Calculated properties

According to r²SCAN, La2ScGe2 in P4/mbm has a formation energy of -0.9 eV per atom. According to PBE, Tm5Ag12In3 in R-3m has a ρ_calc of 9.98 g/cm³, a ΔE vs. competing phases of 25 meV atom⁻¹ and a density of states at the Fermi level of 0.49 per eV per atom. At the r²SCAN level, Zr3Pt2CuAl3 in P-62m shows a bulk modulus B of 155 GPa. Measurements on AgBiP2Se6 (R-3) find a band gap of 1.6 eV (an indirect gap, at 20 K, by optical transmission, on a thin flake). According to G0W0 with spin-orbit coupling, AgBiP2Se6 in R3 has a calculated band gap of 2.0 eV. According to r²SCAN, LiRuF4 in I41md has a ρ_calc of 4.57 g/cm³, a ΔE vs. competing phases of 36 meV atom⁻¹ and a cohesive energy of the solid of 4.20 eV per atom. At the PBE level, RbY2H6 in I4/mmm shows a cell volume per atom of 14 Å3/atom. At the r2SCAN+U level, CoB2O4 in Pc shows a ρ_calc of 4.06 g/cm³ and a ΔE vs. competing phases of 57 meV atom⁻¹. At the r²SCAN level, Cs2GaH4I in P4/nbm shows a ρ_calc of 3.62 g/cm³, a ΔE vs. competing phases of 22 meV atom⁻¹ and a cohesive energy of the solid of 2.48 eV per atom. In the lab, NaCl (phase not stated) shows a formation enthalpy of -411.2 kJ/mol (standard enthalpy). At the r²SCAN level, NaCl in I4/mcm shows a formation energy of -2.0 eV per atom. At the r2SCAN+rVV10 level, KNa2TlBr4 in R-3m shows a net magnetization of 0.0 μ_B/atom. According to HSE06, on the structure from r2SCAN, Na2Li3(N3)5 in C2/m has a high-frequency dielectric constant (HSE06) of 2.56. Measurements on SiP2 (Pa-3) find a volume of 15.28 Å³/atom (diffraction). According to r2SCAN+rVV10, pyrite-type SiP2 in Pa-3 has a cell volume per atom of 16 Å3/atom. At the r²SCAN level, ZrNiGa in P-62m shows a shear modulus μ of 83.8 GPa and a Young's modulus of elasticity of 213 GPa. At the r2SCAN+U level, monoclinic Sr2FeWO6 shows a ρ_calc of 6.70 g/cm³ and a ΔE vs. competing phases of -36 meV atom⁻¹. At the r²SCAN level, Y3Ni2Ge3Si in Amm2 shows a ρ_calc of 6.09 g/cm³, a cohesive energy of the solid of 5.01 eV per atom and a density of states at the Fermi level of 0.58 per eV per atom. At the r²SCAN level, V6PtAu in Pm-3 (no spin) shows a cell volume per atom of 14 Å3/atom. Measurements on ZrAl3 (I4/mmm) find a volume of 17.34 Å³/atom (diffraction). According to PBE, L12 ZrAl3 has a cell volume per atom of 17 Å3/atom. At the r2SCAN+U level, Mn7O6F2 in Cm shows a maximum local magnetic moment of 4.01 Bohr magnetons, a magnetic polarization J of 0.27 T and an energy of the lowest non-ferromagnetic order relative to the ferromagnetic state of -118 meV per magnetic atom. At the PBE level, BiGaO3 in Cm (compare: mixture) shows a PBE-optimized volume of 13.71 Å3/atom and a formation energy ΔEf at the Perdew–Burke–Ernzerhof level of -1.493 eV per atom. At the r2SCAN+rVV10 level, Sr(OCN)2 in Fdd2 shows a ρ_calc of 2.83 g/cm³, a ΔE vs. competing phases of 127 meV atom⁻¹ and a cohesive energy of the solid of 5.95 eV per atom. Experiment gives NaInTe2 (I4/mcm) a volume of 31.53 Å³/atom (diffraction). According to r2SCAN+rVV10, NaInTe2 in I-42d has a cell volume per atom of 37 Å3/atom. According to r²SCAN, NaUF6 in Fm-3m has a ρ_calc of 3.77 g/cm³, a ΔE vs. competing phases of -48 meV atom⁻¹ and a cohesive energy of the solid of 5.14 eV per atom. According to HSE06, LiCr5S8 in P-1 has a lowering of the HSE06 energy gap when all spins are set parallel of 0.91 eV and a HSE06 electronic gap with all magnetic moments aligned parallel of 0.62 eV. At the PBE level, Zr5Si2O4S4 in I4/mmm shows a formation energy of -2.1 eV per atom.